| compound | symmetry | case | functional | result | measured |
|---|---|---|---|---|---|
| SrSc2SnO6 | R32 | at 12 GPa | GLLB-SC | calculated minimum direct energy gap 3.336 eV | - |
| cubic PbTiO3 | Pm-3m | started as Pmmm | GGA-PBEsol | atomic volume 12.0 Å^3/atom | PbTiO3 (P4mm): volume = 12.62 Å³/atom (298 K, diffraction) |
| Ge3Si3N8 | P-6 | +3% biaxial strain in the (0001) plane | GGA-PBEsol | conduction-band effective mass 0.34 m₀ | - |
| GeHg2 | Fm-3m, #225 | - | r²SCAN | D(E) averaged from about 0.2 eV below to about 0.2 eV above EF 0.360 states/eV per atom; mean Fermi velocity ⟨vF⟩ 9.533 10⁵ m/s | - |
| ordered In0.25Ga0.75Se | Cm, #8 | ε_biax = +0.8% in the (100) plane | rev-vdW-DF2 | calculated E_gap 0.26 eV | - |
| Ag3CuIn4 | Pmm2, #25 | ε_biax = +0.75% in the (001) plane | GGA-PBE | atomic volume 21.4 Å^3/atom | - |
| cubic potassium niobium oxide | - | ε_biax = -2% in the (001) plane | CHGNet 0.3.0 (machine-learned potential) | atomic volume 13.0 Å^3/atom | unstrained KNbO3 (P4mm): volume = 12.98 Å³/atom (diffraction) |
| Ge3MgO7 | C2, #5 | - | vdW-DF-cx | conduction-band effective mass 0.30 m₀ | - |
| Ca3La3Sn2 | Pmmm, #47 | ε_biax = -1.5% in the (001) plane | PET-MAD-S 1.6 (machine-learned potential) | atomic volume 31.3 Å^3/atom | - |
| MnO4RbSb | Pnma, #62 | - | PBE+U | largest atomic spin magnetic moment 4.560 μ_B | - |
| Eu2Mg2P6Sr3 | Pbam, #55 | - | PBE+U | largest atomic spin magnetic moment 6.620 μ_B | - |
| AuCu2In3 | P-3m1, #164 | - | LAK | D(E) averaged from about 0.4 eV below to about 0.4 eV above EF 0.421 states/eV per atom | - |